At the r2SCAN+rVV10 level, ScGe$_{2}$SbTe$_{5}$ in P3m1, no. 156 (under 3 GPa) shows a volume of 27.4 Å³/atom. According to MS-B86bl, Al3Cu4 in I4/mmm has a density of states within about 0.2 eV of the Fermi level of 0.190 states/eV per atom. At the PBEsol level, Ca2LiGa3Al4 in P-4m2 (on the lattice of Ca2CuGa3Al4) shows an elastic constant C33 of 139.8 GPa, an elastic constant C44 of 46.99 GPa, a Poisson's ratio (Hill average) of 0.233, a longitudinal speed of sound in a polycrystal of 5.902 km/s, a transverse speed of sound in a polycrystal of 3.482 km/s and an elastic Debye temperature of 431.2 K. According to PET-OMat-S (machine-learned potential), ScSb in P4/mmm, no. 123 has a lowest optical phonon at the zone centre (negative if imaginary) of 96.42 cm⁻¹. According to B1WC, SiC in P3m1 (+1% uniaxial strain along [1-100]) has a calculated band gap of 2.63 eV. Experimentally, unstrained SiC (4H, P63mc) has a band gap of 3.26 eV (indirect). According to WC, InSn$_{4}$AuSb$_{4}$ in P2, no. 3 (under 1.5 GPa) has a density of states within about 0.2 eV of the Fermi level of 0.492 states/eV per atom. At the rev-vdW-DF2 level, Ti$_{2}$Se$_{3}$Te in P-6m2, no. 187 shows a density of 5.529 g/cm³, a mean distance to the nearest neighbour of 2.630 Å, a lattice constant a of 3.528 Å, a lattice constant c of 25.65 Å and a mean distance from the Ti site to its 6 nearest neighbours of 2.631 Å. According to PET-OMAD-S (machine-learned potential), Hf4Mo in Fmmm has a lowest optical phonon at the zone centre (negative if imaginary) of -62.95 cm⁻¹. At the WC level, YWF6 in Fm-3m shows a volume of 18.4 Å³/atom. According to r2SCAN, ZrCdN$_{2}$ in I4$_{1}$/amd, no. 141 (remark: without LO-TO splitting) has a highest zone-center phonon frequency of 517 cm-1. According to HSE06, ReTa$_{2}$ in I4/mmm, no. 139 (remark: without LO-TO splitting) has a highest zone-center phonon frequency of 221 cm-1. At the PET-MAD-S 1.6 (machine-learned potential) level, LaAgRb$_{2}$Cl$_{6}$ in Fm-3m, no. 225 shows a volume of 32.4 Å³/atom. According to r2SCAN, GaCo$_{6}$MgC$_{2}$ in Fm-3m, no. 225 (FM spin arrangement) (remark: doubtful) has a formation energy of 0.01 eV/atom. At the PBEsol level, PtCoF$_{6}$ in P-31c, no. 163 shows an elastic constant C44 of 51.56 GPa, a largest spin moment on one atom of 2.581 μB, a Poisson's ratio (Hill average) of 0.297, a longitudinal speed of sound in a polycrystal of 4.161 km/s, a transverse speed of sound in a polycrystal of 2.236 km/s and an elastic Debye temperature of 327.1 K. At the HSE06 level, Pt$_{9}$Cr$_{2}$Ti in P4/mmm, no. 123 shows a volume of 14.9 Å³/atom. According to PBEsol, Zr$_{4}$Te$_{5}$S in C2/m, no. 12 (-3% equibiaxial strain in (010)) has a volume of 24.1 Å³/atom. At the PBEsol level, Cu$_{7}$Co in P-6m2, no. 187 (in the unit cell of AgCu$_{7}$) shows a calculated band gap of 0.00 eV. According to PET-MAD-S 1.6 (machine-learned potential), IrTa$_{2}$ in I4/mmm, no. 139 has a volume of 16.9 Å³/atom. According to PBEsol, Sn$_{2}$BiAuCu in P3m1, no. 156 has a density of states within about 0.2 eV of the Fermi level of 0.445 states/eV per atom. According to HSE06, Al$_{3}$In$_{4}$P$_{4}$Sb$_{3}$ in R3m, no. 160 (remark: doubtful: it includes the strain energy of another functional's geometry) has a formation energy of -0.31 eV/atom. At the PBEsol level, RhFeO$_{4}$ in Imm2, no. 44 shows a volume of 9.4 Å³/atom. According to PBEsol, NiRu$_{2}$W$_{3}$ in P4/mmm, no. 123 has a formation energy of 0.07 eV/atom. At the HSE06 level, GeSe$_{2}$ in P3$_{1}$21, no. 152 shows a calculated band gap of 2.16 eV. Experimentally, GeSe2 (P21/c) has a band gap of 2.74 eV (at an unstated temperature). According to PBEsol, Li$_{2}$HAsS$_{4}$ in P1, no. 1 (in the unit cell of Li$_{2}$HPS$_{4}$) has a mean electron effective mass of 1.13 m_e.